Computed values

- Hf<sub>3</sub>VTe<sub>8</sub> in R-3m: r²SCAN+rVV10 resistivity times mean free path along worst axis 188 ×10⁻¹⁶ Ω m², spin polarisation of current -56 %
- NbMn<sub>4</sub>Ru in F-43m: r2SCAN states at the Fermi level per eV per atom of its element (Nb 4d) 0.73, states at the Fermi level per eV per atom of its element (Mn 3d) 0.92, states at the Fermi level per eV per atom of its element (Ru 4d) 0.80
- Ag2PbF4 in I41/amd: r2SCAN r2SCAN gap without the coupling 2.58 eV
- Lu2Fe12P7 in P-6: r2SCAN nearest neighbours (Fe–P) 2.18 Å, nearest neighbours (Lu–P) 2.79 Å
- Sr<sub>3</sub>CaBr<sub>6</sub>Cl<sub>2</sub> in C2/m: r²SCAN+rVV10 volume 34.4 Å³ per atom
- RbCuPdF<sub>5</sub> in Pnma: r²SCAN+U volume 15.1 Å³ per atom [experimental value: volume = 16.70 Å³/atom (diffraction)]
- Ca<sub>2</sub>NiCoN<sub>2</sub> in P4<sub>2</sub>/mnm: r2SCAN log moment slope with log volume 1.16, hydrostatic bulk modulus 107 GPa
- CaPd<sub>4</sub>In<sub>2</sub>Ga in R-3m: r2SCAN states at the Fermi level 0.33 per eV per atom
- VMn<sub>6</sub>Al<sub>5</sub> in Immm: r2SCAN shear modulus 55.4 GPa, Young's modulus 138 GPa, Poisson ratio 0.25, density 5.11 g/cm³, hydrostatic bulk modulus 90.8 GPa, universal anisotropy index 5.5
- C<sub>7</sub>H<sub>16</sub>F<sub>3</sub>NO<sub>3</sub>S in P-1: r²SCAN+rVV10 calculated least direct gap 6.68 eV
- SrSb2S4 in P21/c: HSE06 calculated least direct gap 2.19 eV, calculated band gap with spin-orbit coupling 2.05 eV, calculated least direct gap with spin-orbit coupling 2.15 eV
- SrMo2H8 in Cm: r2SCAN volume 9.5 Å³ per atom
- Pt<sub>3</sub>Cu<sub>2</sub> in P-3m1: r2SCAN interband ε2 (0.5 eV) 88, interband ε2 (0.75 eV) 59, interband ε2 (1 eV) 39, interband ε2 (1.25 eV) 28, interband ε2 (1.5 eV) 21, interband ε2 (2 eV) 17
- SrCeGe<sub>2</sub>O<sub>7</sub> in C2: r2SCAN electrons per atom (filled shells, Ge 4p) 1.0, band centre from the valence band top (filled shells, Ge 4p) -3.26 eV, electrons per atom (filled shells, O 2p) 4.9, band centre from the valence band top (filled shells, O 2p) -1.55 eV
- KLuTe<sub>2</sub> in R-3m: r²SCAN+rVV10 shifted to the HSE06 gap refractive index at 589 nm (across c) 2.80, refractive index at 589 nm (along c) 2.54
- TaNbMo<sub>2</sub>B<sub>4</sub> in Amm2: r2SCAN nearest neighbours (B–B) 1.86 Å, nearest neighbours (Mo–B) 2.35 Å, nearest neighbours (Ta–B) 2.36 Å, nearest neighbours (Nb–B) 2.37 Å
- Ca<sub>2</sub>MnAs<sub>2</sub> in Cmc2<sub>1</sub>: r2SCAN mean electron mass 0.57 electron masses
- Au4InSn2Sb in I4/mmm: r2SCAN calculated band gap 0.00 eV
- Rb<sub>2</sub>SrAg<sub>2</sub>H<sub>6</sub> in R-3m: r2SCAN mean electron mass 0.84 electron masses
- Th<sub>2</sub>AlH<sub>4</sub> in I4/mcm: r2SCAN quadrupole coupling size (Al) 8.88 MHz, highest NQR line (Al) 2.66 MHz, field gradient Vzz (H) 0.28 ×10²¹ V/m², field gradient's asymmetry (H) 0.73, quadrupole coupling size (H) 0.019 MHz, highest NQR line (H) 0.018 MHz
- HfZr<sub>3</sub>In<sub>2</sub>C<sub>2</sub> in P3m1: r2SCAN states at the Fermi level per eV per atom of its element (Hf 5d) 0.35, states at the Fermi level per eV per atom of its element (Zr 4d) 0.40, states at the Fermi level per eV per atom of its element (In 5s) 0.031, states at the Fermi level per eV per atom of its element (In 5p) 0.12, states at the Fermi level per eV per atom of its element (C 2p) 0.029
- rhombohedral IrAg₂NaCl₆ in R3̄, rhombohedral: r2SCAN mean Bader basin volume (Na) 9.4 Å³, mean Bader basin volume (Ag) 21.4 Å³, mean Bader basin volume (Ir) 14.8 Å³, mean Bader basin volume (Cl) 27.2 Å³
- YZrO<sub>3</sub> in C2: HSE06 calculated least direct gap 1.23 eV, calculated band gap with spin-orbit coupling 1.20 eV
- Ba<sub>2</sub>IrO<sub>5</sub> in Pnma: HSE06 calculated band gap 2.01 eV